Calculated properties

According to r2SCAN meta-GGA, Mn3NiN (P4/mmm, #123) (uniaxial strain ε = +1% along [110]) has a N(E) within ~0.2 eV of EF of 0.746 states/eV per atom, a spin polarization P close to the Fermi level of -6.04 % and a maximum site-projected spin moment of 3.784 μB.
According to DFT (PBE), FeCo9 (Amm2, #38) (uniaxial strain ε = -1% along [010]) has a lattice parameter a of 4.068 Å, a cell length b of 2.472 Å, a unit-cell edge length c of 21.71 Å, a volumetric mass density of 8.921 g/cm^3, a ⟨dNN⟩ of 2.472 Å and a smallest first-neighbour distance of iron of 2.472 Å.
According to DFT (PBEsol), Ba2ZrTiO6 (P4/mmm, #123) (remark: doubtful: it includes the strain energy of another functional's geometry) has a heat of formation of -3.26 eV atom⁻¹.
According to SevenNet-0 (machine-learned potential), Sr2HfTiO6 (Amm2, #38) has a lowest optical phonon frequency at Γ (imaginary shown as negative) of 69.04 cm⁻¹.
At the PET-MAD-S 1.6+D3(BJ) (machine-learned potential) level, InGa3Te4 (P3m1) shows a V/N of 31.4 Å3/atom.
At the HSE06@PBE level, In2TeSe (Cm, #8) (uniaxial [100] strain of -2.4%, laterally clamped) shows a computed minimum vertical band gap of 0.895 eV.
According to WC, GaAlPSb (P3m1, #156) has a V/N of 24.5 Å3/atom.
At the DFT (PBE) level, NiCu2Hg (P4/mmm, #123) shows a heat of formation of 0.13 eV atom⁻¹.
At the DFT (PBE) level, WC-type TaAs (remark: doubtful: it includes the strain energy of another functional's geometry) shows a heat of formation of -0.53 eV atom⁻¹.
According to DFT (PBE), BaTaO3 (Pm-3m, #221) has a N(E) within ~0.2 eV of EF of 0.244 states/eV per atom, a Hill shear modulus of 92.86 GPa, an isotropic Young's modulus in the Voigt–Reuss–Hill (VRH) scheme of 237.2 GPa, an elastic stiffness coefficient c11 of 340.4 GPa, an elastic stiffness coefficient c12 of 96.06 GPa and an elastic stiffness coefficient c44 of 77.20 GPa.
According to DFT (PBE), PbSnSSe (P4/mmm) has a lowest optical phonon frequency at Γ (imaginary shown as negative) of -114.0 cm⁻¹.
According to MACE-MPA-0 (machine-learned potential), B2 PdAl has a longitudinal sound velocity vl (polycrystalline) of 5.152 km s⁻¹, a polycrystalline transverse sound velocity of 2.309 km s⁻¹ and a Debye temperature derived from elastic moduli of 319.1 K.
At the DFT-LDA level, a 2D sheet of CuBr shows an IP of 5.41 eV.
According to r2SCAN+rVV10, h-BN (P63/mmc) (+1.5% biaxial strain in the (0001) plane) has an E_strain of 12.99 meV atom⁻¹ and a mean biaxial stress (tension positive) of 15.74 GPa.
At the MACE-MPA-0 (machine-learned potential) level, Ga2BP3 (Imm2, #44) (+1.5% biaxial strain parallel to (001)) shows a V/N of 17.8 Å3/atom.
According to DFT-LDA, Bi2O2Se (I4/mmm, #139) has a heat of formation of -1.22 eV atom⁻¹. Measurements on it find a formation enthalpy of -437.7 kJ/mol (298 K, temperature dependence of measured decomposition pressure).
At the DFT (PBEsol) level, Ta3SbO10 (Pm, #6) (uniaxial strain ε = +1.6% along [100]) (remark: doubtful) shows an orientationally averaged effective hole mass (harmonic average) of 4.834 m_e.
According to r2SCAN+rVV10, ThGeO4 (I41/amd, #141) (uniaxial strain ε = -1% along [100]) has a V/N of 14.2 Å3/atom. Measurements on unstrained ThGeO4 (I41/amd) find a volume of 14.24 Å³/atom (diffraction).
At the DFT (PBEsol) level, HfZrN2 (P-1) shows a V/N of 11.6 Å3/atom.
At the DFT (PBE) level, Cd2InGa3O8 (R-3m, #166) shows a me* of 0.19 m_e.
According to DFT (PBEsol), CaMgFeH6 (F-43m, #216) has a lattice parameter a of 6.642 Å, a volumetric mass density of 2.863 g/cm^3 and a ⟨dNN⟩ of 1.746 Å.
At the r2SCAN meta-GGA level, Ti2SiGe (P2/m, #10) shows a heat of formation of -0.50 eV atom⁻¹.
According to HSE06@PBE, CaMg2Sb2 (P-3m1) has a computed bandgap of 1.44 eV.
According to DFT-LDA, AgO (P42/mmc, #131) (+1.6% biaxial strain parallel to (001)) has a N(E) within ~0.2 eV of EF of 0.425 states/eV per atom and an average band velocity magnitude at EF of 3.709 10⁵ m/s.
According to rVV10, ZrTaW2N4 (R-3m) has a computed bandgap of 0.00 eV.
At the r2SCAN meta-GGA level, TaTiO4 (Cmmm) shows a V/N of 11.3 Å3/atom.
At the EAM (force field) level, Ni3Pt (Fm-3m, #225) shows a V/N of 11.4 Å3/atom.
At the vdW-DF-cx level, MoRe6Co (P-6m2, #187) shows a V/N of 14.2 Å3/atom.
According to optB86b-vdW, delta-MgB2H8 (-0.5% biaxial strain parallel to (100)) has an orientationally averaged effective hole mass (harmonic average) of 2.019 m_e.
According to DFT (PBEsol), Mg3ZnO4 (Pm-3m, #221) has a polycrystalline transverse sound velocity of 4.982 km s⁻¹ and a Debye temperature derived from elastic moduli of 776.6 K.
According to DFT-LDA, TaNbN2 (P2/m) (at 3 GPa) has a lattice parameter a of 5.335 Å, a cell length b of 3.073 Å, a unit-cell edge length c of 7.523 Å, a volumetric mass density of 12.19 g/cm^3, a ⟨dNN⟩ of 2.147 Å and a smallest first-neighbour distance of niobium of 2.175 Å.
According to PBE0@PBE, a 2D sheet of WSe2 has an E_vac − E_CBM of 2.97 eV.